Computed values

Crystal, Symmetry, Case, Functional, Remark, Volume [Å³/atom], measured
Ti₂CaO₅, "Pmmn, #59", -, GFN1-xTB (tight binding), doubtful: it relaxed to a cell whose proportions differ from the given one's by over 8%, 10, -
SnSi₇C₈, "Cm, #8", at 6 GPa, GFN1-xTB (tight binding), -, 11, -
Nb₂Zr₂HfN₅, "R3m, #160", -, r2SCAN, -, 11, -
Nb₂ZrHfO₈, "Cm, #8", -, PBEsol, doubtful: this method may have relaxed the cell to another structure than the given one, 13, -
TiCaBaO₄, "I4mm, #107", -, PBEsol, -, 14, -
SnZrBa₆O₂, "P4/mmm, #123", uniaxially strained by +1% along [001], PET-MAD-S 1.6 (machine-learned potential), -, 33, -
SnGe, "R-3m, #166", (11-20) plane strained biaxially by -3%, GFN1-xTB (tight binding), -, 28, -
SiO2, Ima2, +1.5% uniaxial strain along [100], non-SCC DFTB (tight binding), -, 17, unstrained SiO2 (P3221): volume 12.56 Å³/atom (diffraction)
In4PAs3, Cm, -, PBE+D3(BJ), -, 28, -
HMnO₂, "Cmcm, #63", -, PBEsol, -, 9, HMnO2 (Pnma): volume 8.72 Å³/atom (diffraction)
Bi₂AlGa, "P3m1, #156", uniaxially strained by -1.5% along [0001], PET-OMat-S (machine-learned potential), -, 34, -
SrCaCd4Bi4, P2/m, +3% biaxial strain in the (001) plane, PET-MAD-S 1.6 (machine-learned potential), -, 33, -
InN, "P-6m2, #187", -, PBE+D3(BJ), -, 16, InN (P63mc): volume 15.39 Å³/atom (diffraction)
δ-MoN, P63mc, -2% biaxial strain in the (0001) plane, PET-OMat-S (machine-learned potential), -, 10, unstrained MoN (P63mc): volume 10.01 Å³/atom (diffraction)
K2AgI3, P-3m1, -, PET-MAD-S 1.6 (machine-learned potential), -, 38, K2AgI3 (Pnma): volume 38.52 Å³/atom (diffraction)
YGa2Al3N6, P3m1, -, PBE, -, 12, -
SnIn₃, "Cmmm, #65", -, PET-OMAD-S (machine-learned potential), doubtful: it relaxed to a cell whose proportions differ from the given one's by over 8%, 26, -
TaNb3Bi4, Pmm2, at 6 GPa, PET-MAD-S 1.6+D3(BJ) (machine-learned potential), -, 22, -
cubic PbCsBr₃, "Pm-3m, #221", uniaxially strained by +3% along [110], PBEsol, -, 41, unstrained PbCsBr3 (Pm-3m): volume 40.45 Å³/atom (diffraction)
Sn₅Ge₂Si₃, "R3m, #160", -, GFN1-xTB (tight binding), -, 28, -
Cs₆PAs, "P-6m2, #187", -, PET-OMat-S (machine-learned potential), -, 50, -
GaScO₃, "R-3, #148", -, MACE-MPA-0 (machine-learned potential), -, 11, -
Ni₃Fe₅, "Im-3m, #229", -, MEAM (force field), -, 12, -
Hg2SeTe, R3m, -, Stillinger-Weber (force field), -, 31, -